DFT results

Compound; Symmetry; Case; Functional; Remark; Result; measured
Co7Fe2Pd; P3m1; -; PET-OMat-S (machine-learned potential); -; bulk modulus 147 GPa; -
Au2Th; P6/mmm; under 3 GPa; DFT (PBEsol); -; lowest optical phonon at the zone centre (negative if imaginary) 68.78 cm⁻¹; -
HfZrO4; P-4m2; -3% biaxial strain in the (001) plane; DFT (PBEsol); -; strain normal to the (001) plane 1.540 %; -
LiNa3Nb4O12; C2; biaxially strained by -0.75% in the (001) plane; DFT (PBEsol); -; "hole mass (harmonic mean over directions) 3.185 m_e; energy relative to the unstrained cell 1.163 meV/atom; mean in-plane stress, positive in tension -1.885 GPa"; -
CaF2-type nickel disilicide; -; biaxially strained by +3% in the (111) plane; DFT (r2SCAN); -; volume 13.5 Å³/atom; unstrained NiSi2 (Fm-3m): volume 13.17 Å³/atom (diffraction)
Ca2IP; R-3m; -; DFT (PBE); -; calculated smallest direct gap 1.943 eV; -
Ag2AlCu; P4/mmm; under 8 GPa; MACE-MPA-0 (machine-learned potential); without LO-TO splitting; highest zone-center phonon 276 cm-1; -
LaLuO6Y2; P3m1; biaxially strained by -0.75% in the (0001) plane; HSE06@PBE; -; calculated band gap 5.91 eV; -
P4Sn3; P6_3/m; -; PET-OMat-S (machine-learned potential); -; bulk modulus 36 GPa; -
rhombohedral KNbO3; R3m; -; DFT (PBEsol); -; "density 4.654 g/cm³; mean distance to the nearest neighbour 2.070 Å; lattice constant a 5.658 Å; lattice constant c 6.949 Å; mean distance from the K site to its 6 nearest neighbours 2.791 Å"; KNbO3 (distorted perovskite, Amm2): density 4.62 g/cm³
quartz (silicon dioxide); P3_221; (0001)-plane biaxial strain: +2.4%, cell clamped out of plane; DFT (PBEsol); -; electron effective mass 0.51 m_e; SiO2 (amorphous): electron mass 0.5 m_e (film, tunnelling effective mass, thermally grown thin oxide, Fowler-Nordheim tunnelling)
BiO6Sr2Ti; P4/mmm; -; SevenNet-0 (machine-learned potential); -; "shear modulus (Hill average) 68.89 GPa; Young's modulus (Hill average) 177.0 GPa; elastic constant C11 226.0 GPa; elastic constant C12 105.8 GPa; elastic constant C13 76.04 GPa; elastic constant C33 264.3 GPa"; -
InGa2Sb2As; P3m1; +1% biaxial strain in the (11-20) plane; DFT (PBEsol); -; strain normal to the (11-20) plane -0.755 %; -
CsCl (cesium chloride); P6_3/mmc; -; RPBE+D3; -; calculated band gap 4.65 eV; CsCl (CsCl type, Pm-3m): band gap 8.3 eV (mostly low-temperature values)
GeSi; P2_1/m; biaxially strained by +1% in the (001) plane; DFT (r2SCAN); -; volume 21.7 Å³/atom; -
ZrTiO4 (zirconium titanate); I-4m2; biaxially strained by -3% in the (001) plane; MACE-MPA-0+D3(BJ) (machine-learned potential); -; "energy relative to the unstrained cell 19.33 meV/atom; mean in-plane stress, positive in tension -7.850 GPa"; -
As2S2Se; -; nanosheet; hybrid DFT (HSE06); -; electron affinity 3.42 eV; -
Sr2BiTaO6; P4/mmm; -; DFT (r2SCAN); doubtful; density of states within about 0.2 eV of the Fermi level 0.097 states/eV per atom; -
Ti3Ag5; P4/mmm; on the lattice of Ti3Pd5; DFT (PBE); -; calculated band gap 0.00 eV; -
zinc blende cadmium telluride; F-43m; +1% uniaxial deformation along [001]; DFT (r2SCAN); without LO-TO splitting; highest zone-center phonon 137 cm-1; unstrained CdTe (F-43m): highest zone-centre phonon 141 cm⁻¹ (Raman scattering)
Al4S2SeTe; P3m1; +1% uniaxial deformation along [11-20]; DFT-LDA; doubtful: the gap is so narrow that the bands may be inverted; hole mass (harmonic mean over directions) 0.302 m_e; -
C2PbV4Zn; P-6m2; -; MACE-MPA-0 (machine-learned potential); without LO-TO splitting; highest zone-center phonon 546 cm-1; -
Si6Ta2Ti; C222; -; DFT (PBE); -; formation energy -0.52 eV/atom; -
GeSi2; I-4m2; biaxially strained by -0.5% in the (001) plane; DFT (PBEsol); -; strain normal to the (001) plane 0.395 %; -
HfO9Pb3Ti2; Pmm2; -; BLYP; doubtful: it includes the strain energy of another functional's geometry; formation energy -2.45 eV/atom; -
Zn2SnGeO6; R3; -4.5% biaxial strain in the (0001) plane; DFT (PBE); -; "energy relative to the unstrained cell 55.88 meV/atom; mean in-plane stress, positive in tension -18.82 GPa"; -
Bi4GeSnTe8; -; nanosheet, uniaxial strain of +1% in the sheet plane, transverse to the shortest primitive vector; HSEsol; doubtful; electron affinity 5.01 eV; -
CoF10Sr2Zn2; C2/m; -; PBE+U; -; volume 13.3 Å³/atom; -
Na2Nb3S6; R32; +1% uniaxial deformation along [0001]; DFT (PBEsol); -; mean transverse strain -0.147 %; -
CMoNZr; P3m1; +3% strain along [0001], no Poisson relaxation; DFT-LDA; -; "density of states within about 0.2 eV of the Fermi level 0.654 states/eV per atom; mean Fermi velocity 3.335 10⁵ m/s; energy relative to the unstrained cell 16.94 meV/atom; uniaxial stress, positive in tension 16.10 GPa"; -
NbNi; P4/nmm; under 7.5 GPa; DFT-LDA; -; "density of states within about 0.2 eV of the Fermi level 0.734 states/eV per atom; mean Fermi velocity 3.649 10⁵ m/s"; -
PSbScV; P6_3mc; under 15 GPa; PW91; doubtful; density of states within about 0.2 eV of the Fermi level 0.259 states/eV per atom; -